SnPt4Te10 (C2/m, #12), at 3 gigapascals; r²SCAN+D3(BJ); density of states N(E) averaged over approximately E_F ± 0.4 eV: 0.350 states/eV per atom
PdNi6Co2In3 (P3m1, #156); DFT (PBEsol); density of states N(E) averaged over approximately E_F ± 0.4 eV: 1.241 states/eV per atom; spin polarization near E_F: -32.15 %; highest spin moment of any atom: 1.294 Bohr magnetons
PuRu2Si2 (Fmmm, #69), +3.6% equibiaxial strain in (001), other strain components zero; MVS (remark: not the ground state); density of states N(E) averaged over approximately E_F ± 0.4 eV: 0.526 states/eV per atom; highest spin moment of any atom: 4.912 Bohr magnetons
Y2HfTaZn12 (P-6m2, #187); WC; density of states N(E) averaged over approximately E_F ± 0.4 eV: 0.420 states/eV per atom
Co5RuAl6 (Cmmm, #65), fixed Rh5RuAl6 cell; DFT (PBEsol); density of states N(E) averaged over approximately E_F ± 0.4 eV: 0.500 states/eV per atom; modulus of rigidity (Hill average): 90.10 GPa; E_Hill: 213.4 GPa; ν_H: 0.184; polycrystalline longitudinal elastic wave velocity v_l: 6.287 km/s; polycrystalline shear wave velocity: 3.911 km/s
HfNb3O8 (R-3m, #166); DFT-LDA; density of states N(E) averaged over approximately E_F ± 0.4 eV: 0.800 states/eV per atom
CmPd3 (Pm-3m, #221), -1.5% uniaxial strain parallel to [110]; r2SCAN meta-GGA; density of states N(E) averaged over approximately E_F ± 0.4 eV: 0.417 states/eV per atom; highest spin moment of any atom: 6.742 Bohr magnetons; strain energy E_s: 2.061 meV/atom; applied uniaxial stress (σ > 0 for tension): -2.509 GPa
Au9CuNi2 (Cmmm, #65), fixed Au9CuAg2 cell; r2SCAN meta-GGA; density of states N(E) averaged over approximately E_F ± 0.4 eV: 0.662 states/eV per atom
MnHg3Se4 (P-43m, #215), spin-unpolarized; HSE06 hybrid DFT; density of states N(E) averaged over approximately E_F ± 0.4 eV: 0.251 states/eV per atom
In4Al2N3As3 (P3m1, #156); LAK; density of states N(E) averaged over approximately E_F ± 0.4 eV: 0.097 states/eV per atom
La4PS7 (P-4m2, #115); r²SCAN+SOC; density of states N(E) averaged over approximately E_F ± 0.4 eV: 0.163 states/eV per atom
Fe13Sn3 (Pm-3m, #221); AM05; density of states N(E) averaged over approximately E_F ± 0.4 eV: 0.879 states/eV per atom; spin polarization near E_F: -26.92 %; highest spin moment of any atom: 2.649 Bohr magnetons
Sr2Cr3As2O2 (I4/mmm, #139), ferromagnetic; vdW-DF-cx; density of states N(E) averaged over approximately E_F ± 0.4 eV: 0.747 states/eV per atom; spin polarization near E_F: 33.41 %; highest spin moment of any atom: 3.149 Bohr magnetons [lab value: Sr2Cr3As2O2 (I4/mmm): ordered moment 3.1 μB (for Cr, 4 K, neutron powder diffraction)]
Ru2Co3Si10 (R-3m, #166), at 10 gigapascals; LAK; density of states N(E) averaged over approximately E_F ± 0.4 eV: 0.342 states/eV per atom
WMo4Si3 (I4/mcm, #140), sheared by +2.25% between the [100] and [001] axes; DFT (PBEsol); density of states N(E) averaged over approximately E_F ± 0.4 eV: 0.658 states/eV per atom; strain energy E_s: 2.443 meV/atom; τ_shear: 2.472 GPa
Ti6C5S (C2/m, #12); optB86b-vdW; density of states N(E) averaged over approximately E_F ± 0.4 eV: 0.314 states/eV per atom
Pd4CoIr7 (C2); HSEsol; density of states N(E) averaged over approximately E_F ± 0.4 eV: 0.693 states/eV per atom; spin polarization near E_F: 1.98 %; highest spin moment of any atom: 2.422 Bohr magnetons
Rh2AgGe (P4/mmm, #123), ordering with P4/mmm symmetry, 33% of pairs unlike; HSE06 hybrid DFT; density of states N(E) averaged over approximately E_F ± 0.4 eV: 0.319 states/eV per atom
Mn2ReAl5 (Amm2); r2SCAN meta-GGA; density of states N(E) averaged over approximately E_F ± 0.4 eV: 0.463 states/eV per atom; spin polarization near E_F: -7.83 %; highest spin moment of any atom: 2.917 Bohr magnetons
URuB4 (Cmmm, #65), +3% uniaxial strain parallel to [001]; MS-B86bl; density of states N(E) averaged over approximately E_F ± 0.4 eV: 0.941 states/eV per atom; strain energy E_s: 10.06 meV/atom; applied uniaxial stress (σ > 0 for tension): 10.73 GPa
ScGa2Sb3As6 (P3m1); HSE06+D3(BJ); density of states N(E) averaged over approximately E_F ± 0.4 eV: 0.270 states/eV per atom
SrLaCu2Ge12 (I4/mmm, #139), (100) plane strained biaxially by +1%; GAM; density of states N(E) averaged over approximately E_F ± 0.4 eV: 0.446 states/eV per atom
Nb2Co2GeSi (Pmc21, #26); OFR2; density of states N(E) averaged over approximately E_F ± 0.4 eV: 0.556 states/eV per atom
Al2OTeCl2 (Pmmn, #59), at 1 gigapascals; DFT (PBEsol); density of states N(E) averaged over approximately E_F ± 0.4 eV: 0.135 states/eV per atom
Mg2Sn5S5Se2 (R3m, #160), (10-10) plane strained biaxially by -0.8%; r2SCAN meta-GGA; density of states N(E) averaged over approximately E_F ± 0.4 eV: 0.051 states/eV per atom; strain energy E_s: 0.947 meV/atom; ⟨σ_∥⟩ (tension positive): -0.824 GPa
NiSb4Te7 (P-3m1), at 8 GPa; rev-vdW-DF2 (remark: doubtful: the average over energy may be far from the value at the Fermi level itself, and can even change the other way); density of states N(E) averaged over approximately E_F ± 0.4 eV: 0.458 states/eV per atom
FePt2 (I41/amd, #141), spin-unpolarized; DFT (PBEsol); density of states N(E) averaged over approximately E_F ± 0.4 eV: 1.860 states/eV per atom; ΔE relative to the FM-initialized calculation: 708.5 meV per Fe atom
HfBi2 (Pnma, #62); BEEF-vdW; density of states N(E) averaged over approximately E_F ± 0.4 eV: 0.343 states/eV per atom
Au6In5Bi (R32, #155), +1.5% uniaxial strain parallel to [1-100]; DFT-LDA; density of states N(E) averaged over approximately E_F ± 0.4 eV: 0.370 states/eV per atom
Ca3NbFe2S9 (P-3m1); r2SCAN meta-GGA; density of states N(E) averaged over approximately E_F ± 0.4 eV: 0.369 states/eV per atom; spin polarization near E_F: -29.76 %; highest spin moment of any atom: 3.257 Bohr magnetons
Sn4Ta4TeSe3 (I4mm, #107); r²SCAN+D3(BJ); density of states N(E) averaged over approximately E_F ± 0.4 eV: 0.399 states/eV per atom
NbOF2 (P4/mmm); DFT (PBEsol); density of states N(E) averaged over approximately E_F ± 0.4 eV: 0.459 states/eV per atom